DFT results

r²SCAN+U run on Na6Cu9(PO4)8 [P-1] (remark: the magnetic order is undecided) finished: magnetic moment per atom = 0.0 Bohr magnetons per atom
r2SCAN run on Hg3BeTe4 [P-43m], (310) surface (remark: perhaps lowered by a distortion) finished: surface energy γ = 0.2 J/m²
r2SCAN run on Al3TiC3 [P6_3/mmc] finished: bulk elastic modulus = 193 GPa
G0W0 from HSE06 with spin-orbit coupling run on Lu2CI2 [R-3m] finished: signed inversion gap at the G0W0 level (negative when bands are inverted) = 2.01 eV, G₀W₀ margin of the topological class = 2.01 eV
r²SCAN with the gap of HSE06, with independent particles run on HgCu2O4 [C2/m] finished: Im(ñ) of the film at 365 nm = 0.87, real part of the film's complex refractive index at 365 nm = 3.11
HSE06 run on Ba2Cu2O3 [C2/m] finished: calculated minimum vertical gap between the valence and conduction bands = 3.70 eV, ρ_calc = 5.00 g/cm^3, E_hull (compound itself excluded from the hull) = -1 meV/atom
r²SCAN+rVV10 run on SnPdLa [Pnma] finished: volume per atom = 24 Å³/atom
r2SCAN run on CdSr2P2 [Cmc2_1], (130) slab finished: surface energy γ = 0.7 J/m²
r2SCAN run on antiperovskite InTi3C [Pm-3m], (111) slab finished: surface energy γ = 2.4 J/m²
r2SCAN run on pyrite-type GeN2 finished: κph,a (300 K, r2SCAN BTE) = 77.26 W/mK, component of the lattice thermal conductivity tensor along b at 300 K (DFT-r2SCAN, BTE) = 77.26 W/mK, c-axis lattice thermal conductivity at 300 K from the Boltzmann transport equation with r2SCAN = 77.26 W/mK, phonon mean-free-path at a normalised accumulated thermal conductivity of 0.5 at 300 K (Peierls–Boltzmann equation, r²SCAN) = 397.5 nm, isotropic average of the lattice thermal conductivity tensor at 300 K without isotopic disorder (phonon Boltzmann equation, r2SCAN meta-GGA) = 85.58 W/mK, τ_4ph⁻¹/τ_tot⁻¹ for heat-carrying modes (r2SCAN-BTE, T = 300 K) = 2.0 %
r2SCAN run on PbCu2Te2S [Imm2] finished: bulk elastic modulus = 52 GPa
r2SCAN run on Zr2Ca3O7 [I4/mmm], (110) slab finished: surface energy γ = 0.6 J/m²
r2SCAN run on Ti5Se4 [I4/m] finished: volume per atom = 18 Å³/atom
BSE on r²SCAN run on SnCdAg2Se2S2 [C2] finished: linear dichroism at the S 1s absorption edge = 0.23 Mb, Bethe-Salpeter exciton binding energy Eb of the first S 1s absorption peak = -0.4 eV
r2SCAN run on MgTe [F-43m] finished: bulk elastic modulus = 37 GPa
HSE06 run on Te4O9 [R-3] finished: calculated minimum vertical gap between the valence and conduction bands = 3.76 eV
r2SCAN run on Ga2CoHf [I4mm] finished: volume per atom = 15 Å³/atom; vs expt.: volume = 15.17 Å³/atom (diffraction)
r2SCAN run on Ba7Bi3O2 [I4/mmm], (103) surface finished: electron work function = 2.1 eV
r²SCAN+U run on PbMnO4B [Pnma] finished: G = 32 GPa, Young's modulus E = 81 GPa
r2SCAN run on double perovskite WNiBa2O6 finished: volume per atom = 13 Å³/atom; vs expt.: volume = 13.12 Å³/atom (diffraction)
r2SCAN run on Ga6Fe6Sc [Immm] finished: volume per atom = 14 Å³/atom; vs expt.: volume = 13.99 Å³/atom (diffraction)
a fit to the RPA's screening (on r²SCAN's bands) run on Cd5Se4S [P3m1] finished: screening wavenumber = 1.17 Å⁻¹
Boltzmann equation in r²SCAN+U run on CrLiP2O7 [C2] finished: relative contribution of phonon coherences to the lattice thermal conductivity at 300 K (BTE, r2SCAN+U) = 17.12 %, r2SCAN+U BTE mode-averaged phonon linewidth normalized by frequency at 300 K = 6.38 %
r2SCAN run on CrAg2F8 [P-1], (110) slab finished: surface energy γ = 0.3 J/m²